* potassium phosphide K3P (space group P63/mmc), neutral vacancy on the P sublattice (VP), simulation box of 24 atoms: HSEsol theoretical widest band gap in the vicinity of the Fermi level 0.601 eV, theoretical energy gap between occupied and unoccupied states 0.000 eV
* cadmium zinc aluminum oxide CdZnAl4O8 (space group Cm), neutral vacancy on the O sublattice (VO) (site 8 of 8), simulation box of 28 atoms: LDA theoretical widest band gap in the vicinity of the Fermi level 2.276 eV, theoretical energy gap between occupied and unoccupied states 2.276 eV
* Ge1 N4 Si1 Sn1 (space group Pm): HSE06@PBE theoretical widest band gap in the vicinity of the Fermi level 3.084 eV, theoretical energy gap between occupied and unoccupied states 3.084 eV
* wurtzite InP (space group P63mc): revPBE theoretical widest band gap in the vicinity of the Fermi level 0.687 eV, theoretical energy gap between occupied and unoccupied states 0.687 eV; vs lab value: InP (P63mc): band gap = 1.42 eV (nanostructure, 300 K, photoluminescence)
* As2 F12 K1 Rb1 (space group P-1), Ge incorporated on the As sublattice (GeAs), substituted fraction x = 1/4: r2SCAN theoretical widest band gap in the vicinity of the Fermi level 6.085 eV, theoretical energy gap between occupied and unoccupied states 0.190 eV
* Br1 Cl1 Na6 O2 (space group Fm-3m), neutral Br-on-Cl antisite defect (BrCl), simulation box of 40 atoms: r2SCAN theoretical widest band gap in the vicinity of the Fermi level 2.661 eV, theoretical energy gap between occupied and unoccupied states 2.661 eV
* B1 N1, Si incorporated on the B sublattice (SiB) in a sheet, with 11.1% silicon: HSEsol theoretical widest band gap in the vicinity of the Fermi level 2.720 eV, theoretical energy gap between occupied and unoccupied states 2.720 eV, net spin magnetic moment per cell 1 Bohr magnetons, maximum local spin moment 0.255 Bohr magnetons
* ordered Mg0.8Zn0.2O (space group R-3m): LDA theoretical widest band gap in the vicinity of the Fermi level 3.487 eV, theoretical energy gap between occupied and unoccupied states 3.487 eV
* indium gallium aluminum oxide In2GaAlO6 (space group P-6m2), neutral vacancy on the O sublattice (VO) (next to 3 Ga), simulation box of 30 atoms: r2SCAN theoretical widest band gap in the vicinity of the Fermi level 1.892 eV, theoretical energy gap between occupied and unoccupied states 1.892 eV
* As1 Ga3 P2 (space group Cm): r2SCAN theoretical widest band gap in the vicinity of the Fermi level 1.453 eV, theoretical energy gap between occupied and unoccupied states 1.453 eV
* wurtzite CdO (space group P63mc): WC theoretical widest band gap in the vicinity of the Fermi level 0.224 eV, theoretical energy gap between occupied and unoccupied states 0.000 eV; vs lab value: CdO (Fm-3m): band gap = 0.84 eV (100 K, thermoreflectance)
* magnesium cadmium zinc sulfide Mg2CdZnS4 (space group R3m), Br incorporated on the S sublattice (BrS) (next to 3 Mg and 1 Zn), substituted fraction x = 1/16: LDA theoretical widest band gap in the vicinity of the Fermi level 1.371 eV, theoretical energy gap between occupied and unoccupied states 0.000 eV
* CdZn2S2Se (space group I-4m2): LDA theoretical widest band gap in the vicinity of the Fermi level 1.054 eV, theoretical energy gap between occupied and unoccupied states 1.054 eV
* ordered Si0.5Ge0.5 (space group Cm), Bi incorporated on the Ge sublattice (BiGe) (next to 1 Ge and 3 Si), substituted fraction x = 1/18: PBE theoretical widest band gap in the vicinity of the Fermi level 0.393 eV, theoretical energy gap between occupied and unoccupied states 0.000 eV; vs lab value: Si0.5Ge0.5 (alloy, amorphous): optical gap = 1.45 eV (film, hydrogenated a-Si,Ge:H, about 50 at.% Ge, glow discharge, Tauc plot)
* Pb3ZrTi2O9 (space group Pm), Nb substituting for Ti (5-fold site), 1 in 4: HSE06 theoretical widest band gap in the vicinity of the Fermi level 3.125 eV, theoretical energy gap between occupied and unoccupied states 0.000 eV
* NaCl-type AgCl, Cs incorporated on the Ag sublattice (CsAg), substituted fraction x = 1/16: TPSS theoretical widest band gap in the vicinity of the Fermi level 1.204 eV, theoretical energy gap between occupied and unoccupied states 1.204 eV; vs lab value: undoped AgCl (Fm-3m): band gap = 3.25 eV (0 K, indirect)
* YScGa4N6 (space group Cm): PBEsol theoretical widest band gap in the vicinity of the Fermi level 2.664 eV, theoretical energy gap between occupied and unoccupied states 2.664 eV
* stishovite (SiO2): PBEsol+D3 theoretical widest band gap in the vicinity of the Fermi level 5.241 eV, theoretical energy gap between occupied and unoccupied states 5.241 eV; vs lab value: optical gap = 8.75 eV (single crystal, 290 K, optical absorption threshold)
* ordered In0.5Al0.5P (space group P-4m2), neutral vacancy on the In sublattice (VIn), simulation box of 32 atoms: PBEsol (remark: doubtful: the moment doesn't fit the electron count, so bands are partly filled on this k-mesh) theoretical widest band gap in the vicinity of the Fermi level 1.230 eV, theoretical energy gap between occupied and unoccupied states 0.000 eV; vs lab value: In0.5Al0.5P (alloy, F-43m): smallest direct gap = 2.61 eV (film, 6e+17 carriers per cm³, p-type cladding layer in laser structure, photoreflectance)
* S4 Si1 Sn2 (space group P21/c), Au incorporated on the Sn sublattice (AuSn) (3-fold site), substituted fraction x = 1/8: PBE0@PBE (remark: doubtful) theoretical widest band gap in the vicinity of the Fermi level 1.373 eV; vs lab value: undoped S4 Si1 Sn2 (monoclinic, P21/c): band gap = 2.0 eV
* ordered PbS0.5Se0.5 (space group R-3m): PBE theoretical widest band gap in the vicinity of the Fermi level 0.457 eV, theoretical energy gap between occupied and unoccupied states 0.457 eV; vs lab value: PbS0.5Se0.5 (alloy, Fm-3m): band gap = 0.33 eV (300 K)
* double perovskite Ba2ScNbO6 (space group Fm-3m): HSE06 theoretical widest band gap in the vicinity of the Fermi level 4.260 eV, theoretical energy gap between occupied and unoccupied states 4.260 eV
* yttrium scandium indium nitride YScInN3 (space group P3m1), neutral Y-on-Sc antisite defect (YSc), simulation box of 24 atoms: HSE06 theoretical widest band gap in the vicinity of the Fermi level 2.174 eV, theoretical energy gap between occupied and unoccupied states 2.174 eV
* scandium indium aluminum nitride Sc2InAl2N5 (space group R3m), neutral vacancy on the Al sublattice (VAl) (site 1 of 2), simulation box of 40 atoms: PBEsol (remark: doubtful: the moment doesn't fit the electron count, so bands are partly filled on this k-mesh) theoretical widest band gap in the vicinity of the Fermi level 0.904 eV, theoretical energy gap between occupied and unoccupied states 0.000 eV